Simulation summary

| formula | symmetry | system | functional | remark | result | lab value |
|---|---|---|---|---|---|---|
| Tl$_2$SrTe$_2$ | R$\bar{3}$m | carriers: both | hybrid DFT (HSE06) | - | smallest HSE06 direct gap between the first and second conduction bands near the band edge (up to 5 eV) 0.46 eV; minimum effective mass of holes over all directions at the HSE06 level 0.25 mₑ; m$_h$* in the heaviest direction (HSE06) 0.39 mₑ; assured hole density-of-states effective mass (HSE06) 0.27 mₑ; HSE06 hole complexity factor 0.9; assured HSE06 complexity factor for holes 0.9 | - |
| Lu$_3$Au$_3$Bi$_4$ | I$\bar{4}$3d | - | DFT (r2SCAN) | - | compression modulus 80 GPa | - |
| RhBi$_3$ | Im$\bar{3}$ | - | DFT (r2SCAN) | - | magnetization M 0.00 μB per atom | - |
| GaRbSi7Te12 | P1, No. 1 | - | DFT (PBEsol) | - | magnetization M 0.00 μB per atom | - |
| SnSe | P$\bar{3}$m1 | - | hybrid DFT (HSE06) | - | E$_{form}$ -0.35 eV atom⁻¹ | SnSe (Pnma): formation enthalpy = -94.1 kJ/mol (298 K) |
| Hf2Al4C5 | R-3m | - | DFT (r2SCAN) | - | magnetization M 0.00 μB per atom | - |
| HgP$_2$ | Pna2$_1$ | temperature: 300 | Boltzmann equation in PET-MAD, on a structure that the potential relaxed and DFT didn't | - | orientationally averaged κ$_{ph}$ at T = 300 K from the BTE with MLIP force constants 1.29 W m-1 K-1; κ$_{ph}$ at 300 K along the most thermally conductive direction, from the BTE using a machine learning potential (MLP) 1.56 W m-1 K-1; smallest eigenvalue of κ$_{lat}$ (ML potential, phonon BTE, T = 300 K) 1.09 W m-1 K-1; ratio of κ$_L$ along the most conductive direction to that along the least conductive at 300 K (Boltzmann transport, ML interatomic potential) 1.44; directionally averaged lattice thermal conductivity κ$_L$ of the isotopically pure crystal at 300 K from the phonon BTE with an ML potential 1.30 W m-1 K-1; average phonon linewidth-to-frequency ratio at 300 K from the Boltzmann transport equation with a machine-learned interatomic potential 2.79 % | - |
| Hf$_4$CuAl$_4$C$_7$ | R$\bar{3}$m | - | DFT (r2SCAN) | - | mean atomic volume 12.1 Å^3/atom | - |
| K3BaHf2W2O12 | P-4m2 | - | DFT (r2SCAN) | - | G 117 GPa; elastic modulus 291 GPa | - |
| FeNiAl$_2$ | Pmmm | - | DFT (r2SCAN) | - | mean atomic volume 12.2 Å^3/atom | - |
| Zr4BeB7 | Cmm2 | - | DFT (r2SCAN) | - | r2SCAN square-wire resistivity ρ (w = 8 nm, T = 300 K, any SOC correction included) 23.5 micro-ohm cm; Drude relaxation time at 300 K (r2SCAN, with any spin-orbit correction) 28.7 fs; r2SCAN Ziman electron-phonon resistivity at 77 K, SOC-corrected where applicable 0.37 micro-ohm cm; Drude plasma frequency from r2SCAN, SOC-corrected where applicable 4.91 eV; phonon-limited TCR at 300 K 0.504 % per K; resistivity anisotropy ρ$_{max}$/ρ$_{min}$ (r2SCAN, with any spin-orbit correction) 1.20 | - |
| LaTh$_2$H$_6$ | I4/mmm | - | DFT (r2SCAN) | - | mean atomic volume 14.1 Å^3/atom | - |
| graftonite Fe$_3$(PO$_4$)$_2$ | - | - | r2SCAN+U, with HSE06's ε∞ | - | maximum phonon frequency ω$_{max}$ at Γ (with NAC) 1170 cm⁻¹; polar coupling factor 1/ε(∞) − 1/ε(0) 0.233 | - |
| Lu2Sc2SiBiTe2 | C2/m | - | DFT (r2SCAN) | - | calculated electronic band gap 0.00 eV | - |
| chalcopyrite MgGeP$_2$ | - | - | DFT (r2SCAN) | - | calculated electronic band gap 1.73 eV | MgGeP2 (sphalerite, F-43m): band gap = 2.0 eV |
| Cs$_8$Pt | I4/m | (310) facet | DFT (r2SCAN) | - | work function φ 2.00 eV | - |
| MgAs$_2$Cl$_2$ | R$\bar{3}$m | - | HSE06+D3 | - | mean atomic volume 22.8 Å^3/atom | - |
| LuCu6Ta7O22 | C2 | temperature: 300 | Boltzmann equation in r2SCAN | - | average lattice thermal conductivity at 300 K from the Boltzmann transport equation with r2SCAN 2.00 W m-1 K-1; smallest principal value of the lattice thermal conductivity tensor at 300 K from the Boltzmann transport equation with r²SCAN 1.63 W m-1 K-1; highest-to-lowest directional ratio of lattice thermal conductivity κ$_l$ at 300 K obtained by solving the BTE with r2SCAN force constants 1.34; average frequency-normalised phonon linewidth at 300 K (Boltzmann transport, r2SCAN) 3.10 %; wave-like tunneling fraction of the lattice thermal conductivity at 300 K from the Boltzmann transport equation with r2SCAN 39.40 % | - |
| RaHfSe$_3$ | C2/m | - | hybrid DFT (HSE06) | - | calculated electronic band gap 0.57 eV | - |
| NaTa$_3$N$_5$ | Cmcm | - | DFT (r2SCAN) | - | mean atomic volume 11.8 Å^3/atom | volume = 11.69 Å³/atom (diffraction) |
| ordered Sn$_{0.25}$Ge$_{0.25}$Si$_{0.5}$ | Pna2$_1$ | (011) facet | DFT (r2SCAN) | - | surface energy 1.17 J m⁻² | - |
| TeO$_2$ | P2$_1$2$_1$2$_1$ | (110) facet | r2SCAN+D4 | - | VBM depth below vacuum 6.33 eV | - |
| PtAuGa$_4$ | P4/mmm | - | r2SCAN, for the best-conducting or the mean polarisation | above a zero of ε1 at 2.62 eV that is too damped to count | energy of the first plasmon for the polarisation of highest conductivity or averaged over polarisations 14.90 eV | - |
| NiPtO$_3$ | R3c | - | DFT (r2SCAN) | - | E$_{form}$ -0.83 eV atom⁻¹ | - |